vanadium molybdenum oxide (V2MoO8) in Cmm2, +1% equibiaxial strain in (001) / r²SCAN (remark: doubtful: two programs disagree under PBEsol) / unit cell dimension c 4.075 Å / d_min(V–first shell) 1.582 Å / strain component in the direction normal to (001) -1.689 %; vs lab value: V2MoO8 (Cmm2): a = 3.62, b = 19.4, c = 4.13 Å (diffraction, on the paper's own axes)
lithium copper gallium selenide (LiCuGa2Se4) in I-42m, uniaxially strained by +0.5% along [100] / HSE06 / unit cell dimension c 11.71 Å / ρ_calc 4.840 g/cm^3 / average nearest-neighbour interatomic distance 2.442 Å / d_min(Li–first shell) 2.484 Å / d_max from Li to its first coordination shell 2.484 Å / mean transverse normal strain -0.186 %
wurtzite MgSe in P6_3mc, -1.2% equibiaxial strain in (10-10) / r²SCAN / unit cell dimension c 6.724 Å / ρ_calc 3.314 g/cm^3 / average nearest-neighbour interatomic distance 2.560 Å / d_min(Se–first shell) 2.560 Å / d_max from Se to its first coordination shell 2.567 Å / strain component in the direction normal to (10-10) 1.227 %; vs lab value: unstrained MgSe (cubic): density = 4.2 g/cm³; unstrained MgSe (hexagonal, P63mc): a = 4.145, c = 6.723 Å
intermetallic Ti3Pt4 in I4/mmm / r²SCAN (remark: doubtful: two programs disagree under PBEsol) / unit cell dimension c 19.90 Å
CsLi2BiBr6 in R-3, +1% biaxial strain in the (10-10) plane / r²SCAN / unit cell dimension c 26.57 Å / ρ_calc 3.659 g/cm^3 / average nearest-neighbour interatomic distance 2.854 Å / d_min(Br–first shell) 2.741 Å / d_max from Br to its first coordination shell 2.877 Å / strain component in the direction normal to (10-10) -0.523 %
BSe in R-3m, +1% equibiaxial strain in (0001) / r2SCAN+D3(BJ) (remark: doubtful: two programs disagree under rev-vdW-DF2) / unit cell dimension c 21.09 Å / strain component in the direction normal to (0001) -0.327 %
Cd2SnSiAs4 in I-42m, uniaxially strained by +1.2% along [100] / r²SCAN / unit cell dimension c 12.24 Å / ρ_calc 5.326 g/cm^3 / average nearest-neighbour interatomic distance 2.480 Å / d_min(As–first shell) 2.384 Å / d_max from As to its first coordination shell 2.671 Å / mean transverse normal strain -0.428 %
potassium lead selenide (K2PbSe2) in P-3m1 / HSE06 (remark: doubtful: two programs disagree under PBEsol) / unit cell dimension c 7.851 Å
Ni2Ge in P63/mmc, -0.5% biaxial strain in the (11-20) plane / r²SCAN / unit cell dimension c 5.006 Å / ρ_calc 9.187 g/cm^3 / average nearest-neighbour interatomic distance 2.363 Å / d_min(Ge–first shell) 2.293 Å / d_max from Ge to its first coordination shell 2.628 Å / strain component in the direction normal to (11-20) 0.534 %; vs lab value: unstrained Ni2Ge (NiAs type, P63/mmc): a = 3.95, c = 5.04 Å (composition may deviate from nominal)
SiSn in P3m1, +1.2% equibiaxial strain in (10-10) / PBEsol / unit cell dimension c 10.66 Å / ρ_calc 4.487 g/cm^3 / average nearest-neighbour interatomic distance 2.563 Å / d_min(Si–first shell) 2.502 Å / d_max from Si to its first coordination shell 2.630 Å / strain component in the direction normal to (10-10) -1.035 %
intermetallic NiCu3In2 in P-3m1, +1.2% equibiaxial strain in (10-10) / r²SCAN / unit cell dimension c 5.483 Å / ρ_calc 9.148 g/cm^3 / average nearest-neighbour interatomic distance 2.620 Å / d_min(In–first shell) 2.611 Å / d_max from In to its first coordination shell 3.199 Å / strain component in the direction normal to (10-10) -1.314 %
cesium sodium osmium oxide (CsNaOsO4) in I-4, -1.5% equibiaxial strain in (100) / r²SCAN / unit cell dimension c 7.923 Å / ρ_calc 4.243 g/cm^3 / average nearest-neighbour interatomic distance 2.047 Å / d_min(Na–first shell) 2.304 Å / d_max from Na to its first coordination shell 2.326 Å / strain component in the direction normal to (100) 1.137 %
lithium tantalum oxide (Li7TaO6) in R3, -2.25% equibiaxial strain in (11-20) / r²SCAN / unit cell dimension c 14.25 Å / ρ_calc 4.334 g/cm^3 / average nearest-neighbour interatomic distance 1.892 Å / d_min(O–first shell) 1.827 Å / d_max from O to its first coordination shell 2.101 Å / strain component in the direction normal to (11-20) 1.956 %
aluminum sulfide (AlS) in R-3m / r2SCAN+rVV10 (remark: doubtful: two programs disagree under rev-vdW-DF2) / unit cell dimension c 23.73 Å
Sb4AlNAs4 in I-4, uniaxially strained by +0.5% along [110] / r²SCAN / unit cell dimension c 7.264 Å / ρ_calc 5.498 g/cm^3 / average nearest-neighbour interatomic distance 2.349 Å / d_min(As–first shell) 2.453 Å / d_max from As to its first coordination shell 2.685 Å / mean transverse normal strain -0.133 %
NaTlSeTe in I212121 / PBEsol (remark: doubtful) / unit cell dimension c 11.59 Å
B2PAs in P-4m2, -1.5% biaxial strain in the (100) plane / HSE06 / unit cell dimension c 4.580 Å / ρ_calc 4.333 g/cm^3 / average nearest-neighbour interatomic distance 1.975 Å / d_min(As–first shell) 2.021 Å / d_max from As to its first coordination shell 2.036 Å / strain component in the direction normal to (100) 0.422 %
zinc telluride (ZnTe) in P-3m1 / r2SCAN+D3(BJ) (remark: doubtful: two programs disagree under rev-vdW-DF2) / unit cell dimension c 7.140 Å
NaLuPo2 in R-3m, uniaxially strained by +2.4% along [11-20] / r²SCAN / unit cell dimension c 22.93 Å / ρ_calc 7.643 g/cm^3 / average nearest-neighbour interatomic distance 3.163 Å / d_min(Lu–first shell) 3.118 Å / d_max from Lu to its first coordination shell 3.146 Å / mean transverse normal strain -0.596 %
TaNbCo4Al6 in I4/mmm, -0.5% biaxial strain in the (100) plane / r²SCAN / unit cell dimension c 19.32 Å / ρ_calc 7.196 g/cm^3 / average nearest-neighbour interatomic distance 2.500 Å / d_min(Co–first shell) 2.430 Å / d_max from Co to its first coordination shell 2.461 Å / strain component in the direction normal to (100) 0.387 %
MoGeO2 in R-3m, uniaxially strained by -1% along [11-20] / r²SCAN / unit cell dimension c 20.77 Å / ρ_calc 7.108 g/cm^3 / average nearest-neighbour interatomic distance 2.105 Å / d_min(O–first shell) 2.102 Å / d_max from O to its first coordination shell 2.115 Å / mean transverse normal strain 0.282 %
Zn2SnSiO6 in R3, +1.2% biaxial strain in the (11-20) plane / r²SCAN / unit cell dimension c 13.41 Å / ρ_calc 6.242 g/cm^3 / average nearest-neighbour interatomic distance 1.865 Å / d_min(O–first shell) 1.784 Å / d_max from O to its first coordination shell 2.045 Å / strain component in the direction normal to (11-20) -0.926 %
manganese platinum germanide (Mn2PtGe) in P4/mmm, uniaxially strained by -2.4% along [100] / r²SCAN / unit cell dimension c 3.896 Å / ρ_calc 10.59 g/cm^3 / average nearest-neighbour interatomic distance 2.733 Å / d_min(Mn–first shell) 2.733 Å / d_max from Mn to its first coordination shell 2.780 Å / mean transverse normal strain 0.898 %
CaRu2GeAs in I4mm, +0.5% equibiaxial strain in (100) / r²SCAN / unit cell dimension c 10.15 Å / ρ_calc 7.156 g/cm^3 / average nearest-neighbour interatomic distance 2.586 Å / d_min(Ge–first shell) 2.422 Å / d_max from Ge to its first coordination shell 2.711 Å / strain component in the direction normal to (100) -0.347 %